DFT results

Formula; Symmetry; System; experiment; Theory; Result
Ga2PtLi; Fm-3m; -; -; r2SCAN; incompressibility 120 GPa
In4Sc2O9; P-3c1; -; -; DD-r2SCANH with spin-orbit coupling; Eg^dir − Eg (DD-r2SCANH) 0.12 eV
Be36(CAsN)(CN2)35; Fmm2; -; -; HSE06; calculated band-gap energy (incl. SOC) 3.75 eV
In5Co2Hf4; Pbam; (100)-oriented surface; -; r2SCAN; surface formation energy 1.0 J/m2
Ta2Pd3Se8; Pbam; -; -; r2SCAN+rVV10; "G 20 GPa; Young's modulus of elasticity 51 GPa"
ZnCd3Te4; P-43m; (110)-oriented surface; -; r2SCAN+rVV10; "semilocal EA 4.07 eV; semilocal ionization energy 5.47 eV"
NbCoSn; F-43m; -; volume = 17.57 Å³/atom (diffraction); r2SCAN; volume 17 A^3/atom
AlZn2CuSe4; I-4; -; -; r2SCAN+rVV10; "G 30 GPa; Young's modulus of elasticity 80 GPa"
In4Ir4Ba3; I-43m; (110)-oriented surface; -; r2SCAN; WF 2.4 eV
Mn2Pd3Sn; C2/m; -; -; r2SCAN; volume 16 A^3/atom
Ti2Rh5Al; Pbam; compare: mixture; -; PBEsol; "PBEsol equilibrium volume 13.73 A^3/atom; E_f (PBEsol) -0.856 eV atom⁻¹"
Ga4C3; R-3m; treated as non-magnetic; -; r2SCAN; volume 12 A^3/atom
Mg8Hg16Cd7SnS32; I-42m; -; -; HSEsol; volume 24 A^3/atom
C15 Laves phase Pd2Ba; -; (111)-oriented surface; -; r2SCAN; surface formation energy 0.8 J/m2
Ti2ScN3; Immm; (010)-oriented surface; -; the study of adsorption in HSE06 (starting from r2SCAN's structures); HSE06-calculated chlorine adsorption energy ΔE_Cl -1.878 eV
Cs8Mg4MoO4(SeO4)7·24H2O; P1; -; -; r2SCAN; "mass per unit volume 2.97 g cm⁻³; decomposition energy (negative if stable) -1 meV/atom; cohesive energy 3.80 eV atom⁻¹"